DFT results

Calculations on ordered K0.75Na0.25CuSe (space group Pmm2, orthorhombic) with optB86b-vdW yield a magnetic moment of 0.0 μB/atom.
With r2SCAN, we obtain for the (100) face of zirconium(IV) selenide (space group I4_1/amd, tetragonal) a surface energy of 0.3 J/m2.
With HSE06, we obtain for LiZn6Mo16TcO56 (space group P1, triclinic) a theoretical band gap of 2.5 eV.
With r2SCAN+D4, we obtain for Nd7O8Te2 (space group I4mm, tetragonal) a shear modulus of 24 GPa and a Young's modulus of 62 GPa.
Calculations on Fe7Co2 (space group P-3m1, trigonal) with r2SCAN yield an energy of the cheapest swap of two unlike atoms of -0.14 eV.
With r2SCAN, we obtain for Ti7Ta2Sn2C6As2 (space group P2/m, monoclinic) a density of 7.38 g/cm³, an energy above competing phases of 58 meV/atom, a cohesive energy of 6.44 eV/atom and a states at Fermi level of 0.41 per eV per atom.
With r2SCAN, we obtain for AgVB2O6 (space group Cmc2_1, orthorhombic) a magnetic moment of 0.0 μB/atom.
With r2SCAN, we obtain for germanium monoarsenide (space group C2/m, monoclinic) a volume of 27 Å³/atom.
With r2SCAN+rVV10, we obtain for Sn3(SO4)2(SeO4)4 (space group P-1, triclinic) a magnetic moment of 0.0 μB/atom.
With r2SCAN, we obtain for CuBe3 (space group P6_3/mmc, hexagonal) a magnetic moment of 0.0 μB/atom.
With r2SCAN, we obtain for MgRu2S3 (space group I4/mmm) a volume of 19 Å³/atom.
Calculations on Ba6Mg19In4 (space group C2/m, monoclinic) with r2SCAN yield a shear modulus of 23 GPa and a Young's modulus of 56 GPa.
Calculations on Li8Hf7N12 (space group C2/m, monoclinic) with r2SCAN yield a shear modulus of 132 GPa and a Young's modulus of 312 GPa.
Calculations on CuI (space group P-3m1) with r2SCAN+D4 yield a volume of 27 Å³/atom. As measured, CuI (F-43m) has a volume of 29.08 Å³/atom (diffraction).
Calculations on Zr3GeO (space group Cmcm) with r2SCAN yield a magnetic moment of 0.0 μB/atom.
With r2SCAN, we obtain for Ti3Hg2B4 (space group Immm, orthorhombic) a formation energy of -0.7 eV/atom.